First-principles data

crystal & space group & case & functional & result & lab value \\
\hline
TiCu$_3$Au$_2$ & Cmce & - & r2SCAN meta-GGA & magnetic moment per atom 0.00 μB per atom & - \\
TiMn$_2$ & I4/mmm & - & r2SCAN meta-GGA & mean atomic volume 14.6 Å³/atom & TiMn2 (P63/mmc): volume 13.27 Å³/atom (diffraction) \\
ScFeSi & P-62m & double counting: fixed, kelvin: 600 & PBEsol+DMFT at 600 K with a fixed double counting & minimum of the magnetic-ion character at the VBM and at the CBM (DMFT, 0 if gapless or if the gap is set by a wide band) 0.00 % & - \\
Sb$_2$O$_5$ & C2/c & - & HSE06 hybrid DFT & calculated energy band gap 2.40 eV & Sb2O5 (phase not stated): band gap 3.0 eV (anodic passive film on the metal) \\
RbAu(10-12) surface & P6$_3$/mmc & - & r2SCAN meta-GGA & E$_{surf}$ 0.22 J m-2 & - \\
LuMnAsTe & P4/nmm & - & r²SCAN+rVV10 & magnetic moment per atom 0.00 μB per atom & - \\
CF$_4$ & I-43m & - & HSE06 hybrid DFT & calculated smallest direct gap 12.00 eV & - \\
Nb$_5$B$_3$ & Pnma & - & r2SCAN meta-GGA & ΔH$_f$ -0.63 eV per atom & - \\
ZnHf$_2$O$_5$ & Cc & - & r2SCAN meta-GGA & ρ 9.10 g/cm^3; energy relative to the most stable decomposition products 30 meV/atom; energy of cohesion 6.78 eV per atom & - \\
PdTe$_4$ & P2/m & - & r²SCAN+rVV10 & ΔH$_f$ -0.18 eV per atom & - \\
Sn3Ge & Pmma & (102) surface & r2SCAN meta-GGA & work function 4.55 eV & - \\
Ti$_2$SnO$_6$ & P6$_3$/mcm & - & r²SCAN+rVV10 & ΔH$_f$ -2.76 eV per atom & - \\
LuGaO & Pc & - & r2SCAN meta-GGA & magnetic moment per atom 0.00 μB per atom & - \\
MgMn$_3$Te$_6$ & P-31c & - & r2SCAN meta-GGA & μ0H_a (r2SCAN, self-consistent) 22.7 T; self-consistent magnetic hardness factor κ at the r2SCAN level 4.91; theoretical maximum BH product from self-consistent r2SCAN calculations 44 kJ/m³; r²SCAN-calculated μ_0M_s 0.47 T & - \\
Rb4KBaMg8Ga8(NO)F48·2H2O & No. 1 & - & r2SCAN meta-GGA & magnetic moment per atom 0.00 μB per atom & - \\
Ti$_4$CrMnInAl(111) surface & Pmm2 & - & r2SCAN meta-GGA & E$_{surf}$ 1.94 J m-2 & - \\
cubic perovskite CsMgF$_3$(110) surface & - & - & r2SCAN meta-GGA & E$_{surf}$ 0.45 J m-2 & - \\
Ta$_5$N$_3$ & Cm & - & r2SCAN meta-GGA & ρ 15.12 g/cm^3; energy relative to the most stable decomposition products 52 meV/atom; energy of cohesion 7.83 eV per atom; DOS at E$_F$ 0.27 per eV per atom & - \\
calcite-type GaBO$_3$ & - & - & r2SCAN meta-GGA & magnetic moment per atom 0.00 μB per atom & - \\
MgWMo$_2$Se$_6$ & P-1 & - & r²SCAN+rVV10 & mean atomic volume 20.4 Å³/atom & - \\
SrMg2Fe2Cu2P4 & I4mm & - & GGA-PBEsol & mean atomic volume 15.3 Å³/atom & - \\
BaLaFe$_3$O$_7$ & Cmm2 & - & r²SCAN+U & highest magnetic moment on any atom 3.74 μ_B; spontaneous magnetization 0.00 T; energy of the lowest non-ferromagnetic order relative to the ferromagnetic state -176 meV per magnetic atom & - \\
MgCo$_3$Zn$_2$ & P4/mmm & - & r2SCAN meta-GGA & ρ 6.99 g/cm^3; energy relative to the most stable decomposition products 102 meV/atom; energy of cohesion 3.12 eV per atom; DOS at E$_F$ 0.47 per eV per atom & - \\
Ca$_4$SiO$_2$ & P4/nmm & - & r2SCAN meta-GGA & mean atomic volume 20.3 Å³/atom & - \\